First-principles data

[r2SCAN+U] CrLi3O4 (space group Pc): mean atomic volume = 10 Å³/atom
[r2SCAN+rVV10] C12H26S2 (space group P-1): mean atomic volume = 8 Å³/atom; vs measured: volume = 8.85 Å³/atom (296 K, diffraction)
[r2SCAN] Al5FeSc (space group P4/mmm): mean atomic volume = 16 Å³/atom
[r2SCAN] NpNi2K2S4 (space group C2/m): mean atomic volume = 22 Å³/atom
[r2SCAN+rVV10] Ba6AsS2Br3 (space group C2/m): mean atomic volume = 35 Å³/atom
[r2SCAN] Ga6Pd4La (space group P-6m2): mean atomic volume = 17 Å³/atom
[r2SCAN] RhNb2Ti8 (space group C2/m): mean atomic volume = 17 Å³/atom
[r2SCAN+rVV10] NpCd2Na3Se6 (space group C2/m): mean atomic volume = 24 Å³/atom
[r2SCAN+U+rVV10] Cu2PbNaCl6 (space group P1): mean atomic volume = 22 Å³/atom
[r2SCAN] La2Pd3Ge5 (space group Ibam): mean atomic volume = 20 Å³/atom
[r2SCAN] InMg2Sr6 (space group Fmmm): mean atomic volume = 42 Å³/atom
[r2SCAN+U] MnMgAgCl6 (space group P-31c): mean atomic volume = 22 Å³/atom
[r2SCAN] Sr2PdIrO6 (space group C2/m): mean atomic volume = 14 Å³/atom
[r2SCAN] MoDyB4 (space group Pbam): mean atomic volume = 11 Å³/atom
[r2SCAN+rVV10] C4H4Br2N2 (space group P-1): mean atomic volume = 13 Å³/atom; vs measured: volume = 13.69 Å³/atom (174 K, diffraction)
[r2SCAN] Ga4Cu2Sr3 (space group C2/m): mean atomic volume = 24 Å³/atom
[r2SCAN+U] MgCo4O8 (space group C2/m): mean atomic volume = 10 Å³/atom
[r2SCAN] Sn2In3RuCa3 (space group P-62m): mean atomic volume = 25 Å³/atom
[r2SCAN+rVV10] Sr3Sb2O (space group Pbam): mean atomic volume = 29 Å³/atom
[r2SCAN] YMnGa (space group Pnma): mean atomic volume = 21 Å³/atom
[r2SCAN] PdIr3Sc4 (space group P4/mmm): mean atomic volume = 17 Å³/atom
[r2SCAN] Ac3TmP2N6 (space group P-3m1): mean atomic volume = 16 Å³/atom
[r2SCAN] AuAg5Y6 (space group Cmmm): mean atomic volume = 24 Å³/atom
[r2SCAN] Pt7Co (space group Fm-3m): mean atomic volume = 15 Å³/atom
[r2SCAN] AlCo2Ta2 (space group P4/mbm): mean atomic volume = 14 Å³/atom
[r2SCAN] Ga2Pt2NiMnTi2 (space group P-4m2): mean atomic volume = 14 Å³/atom
[r2SCAN] Sc2S (space group P63/mmc): mean atomic volume = 21 Å³/atom
[r2SCAN] Zn2Sr (space group I41/amd): mean atomic volume = 25 Å³/atom; vs measured: Zn2Sr (Imma): volume = 24.28 Å³/atom (diffraction)
[r2SCAN] Mg2LaH7 (space group P41212): mean atomic volume = 10 Å³/atom
[r2SCAN] NaGdS2O8 (space group P21/m): mean atomic volume = 13 Å³/atom
[r2SCAN] Cu2LaAsN (space group Cmcm): mean atomic volume = 16 Å³/atom
[r2SCAN] GaNbAu2 (space group P4/mmm): mean atomic volume = 17 Å³/atom